{"formula": "ordered In0.2Ga0.6Al0.2As", "sg": "R3m", "xc": "DFT (PBEsol)", "incompressibility [GPa]": 66}
{"formula": "BaTiAs2O8", "sg": "P-3", "xc": "SevenNet-0 (machine-learned potential)", "C44 [GPa]": 24.97, "Poisson's ratio νH in the Hill approximation": 0.239, "polycrystalline longitudinal elastic wave velocity vl [km s⁻¹]": 4.215, "polycrystalline shear wave velocity [km s⁻¹]": 2.469, "Debye temperature from elastic wave velocities [K]": 329.2}
{"formula": "Cu2CdSiS2Se2", "sg": "Fmm2", "case": "pressurized to 0.5 GPa", "xc": "DSH", "calculated E_gap [eV]": 2.4}
{"formula": "NbSnS2Se2", "sg": "P-6m2", "case": "pressurized to 1.5 GPa", "xc": "r2SCAN+D3(BJ)", "DOS near EF (about ±0.2 eV) [states/eV per atom]": 0.581}
{"formula": "La4Pd3PtBi4", "sg": "P-43m", "xc": "HSE06 hybrid DFT", "remark": "without LO-TO splitting", "highest optical phonon frequency at Γ [cm^-1]": 144}
{"formula": "CuAu-type MnRh", "measured": "volume 13.75 Å³/atom (diffraction)", "xc": "OFR2", "cell volume per atom [Å^3/atom]": 13}
{"formula": "HfPtS2Se2", "sg": "Cm", "xc": "rev-vdW-DF2", "remark": "doubtful: the cells may differ in a second way, such as a distortion that only some of them made, so their differences needn't come from the stated change", "directionally averaged hole effective mass (harmonic mean) [m_0]": 0.732, "Hill shear modulus [GPa]": 19.38, "Hill-averaged Young's modulus [GPa]": 49.90}
{"formula": "fluorite-type AuIn2", "xc": "r2SCAN meta-GGA", "incompressibility [GPa]": 67}